compound	symmetry	case	lab value	theory	result
Ga$_{3}$N$_{2}$P	I$\bar{4}$m2	-	-	DFT (PBEsol)	density 5.337 g/cm³; mean distance to the nearest neighbour 2.044 Å; lattice constant a 3.420 Å; lattice constant c 14.26 Å; mean distance from the N site to its 4 nearest neighbours 2.001 Å
1T-LiTiSe2	P-3m1	-	a = 3.644, c = 6.48 Å	DFT (PBEsol)	density 5.001 g/cm³; mean distance to the nearest neighbour 2.592 Å; lattice constant a 3.559 Å; lattice constant c 6.439 Å; mean distance from the Se site to its 6 nearest neighbours 2.611 Å
WNb3	P4/mmm	-	-	DFT (PBEsol)	density 11.32 g/cm³; mean distance to the nearest neighbour 2.792 Å; lattice constant a 3.232 Å; lattice constant c 6.492 Å; mean distance from the Nb site to its 8 nearest neighbours 2.811 Å
L12 ZrIr3	Pm-3m	-	a = 3.943 Å (diffraction)	DFT (PBEsol)	density 18.26 g/cm³; mean distance to the nearest neighbour 2.780 Å; lattice constant a 3.931 Å; mean distance from the Zr site to its 12 nearest neighbours 2.780 Å
zinc-blende AlAs	F-43m	-0.8% biaxial strain in the (110) plane	unstrained AlAs (F-43m): density = 3.729 g/cm³ (300 K)	DFT (PBEsol)	density 3.746 g/cm³; mean distance to the nearest neighbour 2.444 Å; shortest distance from Al to its first shell of neighbours 2.444 Å; longest distance from Al to its first shell of neighbours 2.452 Å; strain normal to the (110) plane 0.521 %
potassium aluminum silicide (KAlSi)	F$\bar{4}$3m	-	-	DFT (PBEsol)	density 2.114 g/cm³; mean distance to the nearest neighbour 2.885 Å; lattice constant a 6.664 Å; mean distance from the K site to its 4 nearest neighbours 2.885 Å
potassium sodium magnesium antimonide (K$_{3}$NaMg$_{4}$Sb$_{4}$)	I4mm	-	-	DFT (PBEsol)	density 3.301 g/cm³; mean distance to the nearest neighbour 3.111 Å; lattice constant a 6.699 Å; lattice constant c 16.25 Å; mean distance from Na to its 13 nearest neighbours 3.761 Å; mean distance from K to its 13 nearest neighbours 3.785 Å
Au	I4/mmm	-	Au (fc cubic, Fm-3m): density = 19.3 g/cm³ (293 K)	DFT (PBEsol)	density 19.24 g/cm³; mean distance from the Au site to its 12 nearest neighbours 2.886 Å
Ti-Rh compound TiRh$_{3}$	Pm$\bar{3}$m	-	density = 10.51 g/cm³, a = 3.823 Å (AuCu3 type, alloys with 73 to 80 at.% Rh)	DFT (PBEsol)	density 10.80 g/cm³; mean distance to the nearest neighbour 2.686 Å; lattice constant a 3.799 Å; mean distance from the Rh site to its 12 nearest neighbours 2.686 Å
Cu-Al compound CuAl	P2/m	-	CuAl (η, C2/m): density = 5.31 g/cm³	r2SCAN meta-GGA	density 5.704 g/cm³; mean distance to the nearest neighbour 2.544 Å; lattice constant a 4.336 Å; lattice constant b 2.745 Å; lattice constant c 6.646 Å; β of the conventional cell 91.69 °
Nb-Rh compound Nb$_{3}$Rh	Pm$\bar{3}$n	-	a = 5.137 Å (A15)	r2SCAN meta-GGA	density 9.291 g/cm³; mean distance to the nearest neighbour 2.650 Å; lattice constant a 5.148 Å; mean distance from the Rh site to its 12 nearest neighbours 2.878 Å
As$_{3}$Ba$_{2}$Mg$_{4}$Sb	Cm	-	-	DFT (PBEsol)	density 4.306 g/cm³; mean distance to the nearest neighbour 2.834 Å; lattice constant a 17.40 Å; lattice constant b 4.538 Å; lattice constant c 7.863 Å; β of the conventional cell 116.8 °